Simulation summary

tetragonal NaAlH4 by HSE -> calculated least direct gap 5.96 eV
Cs2S2 (Immm) by HSE -> calculated least direct gap 2.92 eV
Cu2Al2Se3S (C2) by r2SCANh -> calculated least direct gap 2.42 eV, calculated band gap with spin-orbit coupling 2.40 eV, density 4.50 g/cm³, energy above competing phases 5 meV/atom
CuGa3P2Se2 (#5) by HSE -> calculated least direct gap 1.60 eV
SbTeBr (#156) by HSE -> calculated least direct gap 1.26 eV, calculated band gap with spin-orbit coupling 0.96 eV
dehydroxylated pyrophyllite (Al2Si4O11) (#2) by HSE -> calculated least direct gap 6.12 eV
orthorhombic La2CoO4 (Cmce) by HSE -> calculated least direct gap 3.07 eV
KGe2N3 (#36) by HSE -> calculated least direct gap 3.25 eV
BiSe2 (#12) by HSE -> calculated least direct gap 1.22 eV, calculated band gap with spin-orbit coupling 0.65 eV
HfTi3O8 (P2/c) by HSE -> calculated least direct gap 4.60 eV, density 5.85 g/cm³, energy above competing phases 40 meV/atom
In2AlP3 (#119) by HSE -> calculated least direct gap 2.10 eV
Zn3Ga2Te6 (#5) by HSE -> calculated least direct gap 1.55 eV; vs expt.: Zn3Ga2Te6 (alloy, F-43m): band gap 1.53 eV (300 K, handbook value)
TlMnF6 (#2) by r2SCAN+U -> calculated least direct gap 1.70 eV
Ti2V4O9 (#165) by HSE -> calculated least direct gap 1.81 eV, density 4.81 g/cm³, energy above competing phases -4 meV/atom
PbSb2O6-type SrSb2O6 (P-31m) by r2SCANh -> calculated least direct gap 4.99 eV, density 5.46 g/cm³, energy above competing phases -103 meV/atom
C15H8O2NF3 (#9) by HSE06+D3 -> calculated least direct gap 4.05 eV, density 1.58 g/cm³, energy above competing phases 275 meV/atom